Calculated properties

formula & space group & system & method & remark & result & lab value \\
\hline
NbRu$_2$Al intermetallic & P4/mmm & - & MACE-MPA-0 (machine-learned potential) & - & volume per atom 15 A^3/atom & NbRu2Al (Fm-3m): volume 14.43 Å³/atom (diffraction) \\
cesium calcium hydride CsCaH$_3$ & R$\bar{3}$m & Lu on the Ca site ($\mathrm{Lu_{Ca}}$), -1% biaxial strain in the (111) plane (indexed on the ordered cell), 1 in 7 & AM05 & doubtful: it includes the strain energy of another functional's geometry & substitution energy 1.0 eV & - \\